Computed values

compound  symmetry  functional  remark  cell volume per atom [Å3/atom]  lab value
K₄Cu₂AsSb  No. 38  PBEsol+D3  -  27.8  -
Ti4W4Co4NiPt3  Immm  PBEsol  -  13.5  -
K₂Ag₂GeSe₄  No. 70  MACE-MPA-0 (machine-learned potential)  -  29.3  -
ordered V₂Al₀.₅Ga₀.₅  No. 65  PBEsol  -  13.6  -
Ba₃Ag₂Sn₂  No. 12  MACE-MPA-0 (machine-learned potential)  -  36.6  -
BSi₂P  No. 122  M06-SX  -  14.9  -
BaCaPdO₃  No. 15  MACE-MPA-0 (machine-learned potential)  -  16.1  -
Pb₆STe₂Se₃  No. 12  MACE-MPA-0 (machine-learned potential)  -  31.4  -
AuCu₄  No. 139  EAM (force field)  doubtful: it relaxed to a cell whose proportions differ from the given one's by over 8%  12.6  -
niobium disulphide  No. 166  rev-vdW-DF2  -  19.6  -
Mn₂IrRh₂PtAlGa  No. 24  PBEsol  -  13.6  -
HfTaMn₂  No. 225  PBEsol  -  14.4  -
NaSrPb₃B₃N₆  No. 166  PET-OMAD-S (machine-learned potential)  -  15.1  -
Ta₃V₃Si₂  No. 155  HSE06  -  14.8  -
ZrCu₂In  No. 225  PBEsol  -  15.9  volume = 16.15 Å³/atom (diffraction)
Sr3CaO4  Pm-3m  LDA  -  15.6  -